Ni13Ir2O16 (space group R-3m) / r2SCAN+U / magnetic moment: 0.06 μB per atom
YSb3Si4As16Te12 (space group P1) / r²SCAN / magnetic moment: 0.00 μB per atom
LaAl3SiC4 (space group I4/m, #87) / HSE06 / calculated least direct gap: 0.93 eV / calculated band gap with spin-orbit coupling: 0.87 eV
Sr6Mo5O20(AsO4) (space group P-1, #2) / r²SCAN / shear modulus: 35 GPa / Young's modulus: 90 GPa
CsTlCaSi4O10 (space group P-1, #2) / PBEsol / volume: 16.4 Å³ per atom
(001) Ta3Co2PtAu surface (space group Cmmm, #65) / r²SCAN / surface energy: 2.11 J/m²
Sr3Be2O3Te2 (space group R32, #155) / HSE06 / volume: 22.7 Å³ per atom
(110) Cs2SnWN4 surface (space group Imm2, #44) / r2SCAN+rVV10 / ionization energy: 4.15 eV
Ta3C2 (space group R-3m) / r²SCAN / volume: 12.7 Å³ per atom
Pt2InGa (space group P-6m2) / r²SCAN / bulk modulus: 141 GPa
NaLiCa2Lu2Si2O8F4 (space group I41/acd, #142) / r²SCAN / magnetic moment: 0.00 μB per atom
CsCu3Co4Ge2O12 (space group C2/m, #12) / r2SCAN+U / density: 5.53 g/cm³ / energy above competing phases: 6 meV/atom
GaAlTe2 (space group P63mc), neutral Al vacancy / r2SCAN+rVV10 / change of the net moment by a vacancy: 0.00 μB
Ca2GeSiN4 (space group I-4) / r2SCAN+rVV10 / bulk modulus: 140 GPa
(01-12) Ti3C2N surface (space group P-3m1, #164), sites: 1 / RPA, on RPBE's structures / adsorption energy of H in the RPA: -0.08 eV
(001) tantalum phosphide surface (space group I41md, #109) / r²SCAN / surface energy: 2.65 J/m²
Cs2LuYSi2S8 (space group C2, #5) / r²SCAN / density: 3.49 g/cm³ / energy above competing phases: 45 meV/atom / cohesive energy: 4.66 eV/atom
Ba2PbCeO6 (space group P21/c), (110) surface / r²SCAN / surface energy: 0.90 J/m²
Zr2TaC3 (space group Immm), slab: large / r²SCAN / adsorption energy of H by r2SCAN: -0.21 eV / adsorption energy of S by r2SCAN: -1.48 eV / adsorption energy of H less that of S by r2SCAN: 1.27 eV
Ni3Sn (space group P63/mmc), (10-10) surface / RPBE / adsorption energy of C by RPBE: 2.07 eV / adsorption energy of O by RPBE: 0.81 eV / adsorption energy of C less that of O by RPBE: 1.26 eV
hexagonal diamond silicon (space group P63/mmc, #194), compare: elements / RPBE / volume in RPBE: 20.81 Å³ per atom / formation energy in RPBE: 0.012 eV per atom; vs measured: Si (Fd-3m): volume = 20.02 Å³/atom (diffraction)
CsRh40Te8 (space group P4/mmm, #123) / r2SCAN+rVV10 / volume: 19.3 Å³ per atom
face-centered cubic rhodium metal / r²SCAN / bulk modulus: 283 GPa; vs measured: bulk modulus = 270.4 GPa (measurement temperature between 1 and 300 K)
VCoSi (space group Pnma, #62) / r²SCAN / volume: 11.9 Å³ per atom; vs measured: volume = 12.23 Å³/atom (293 K, diffraction)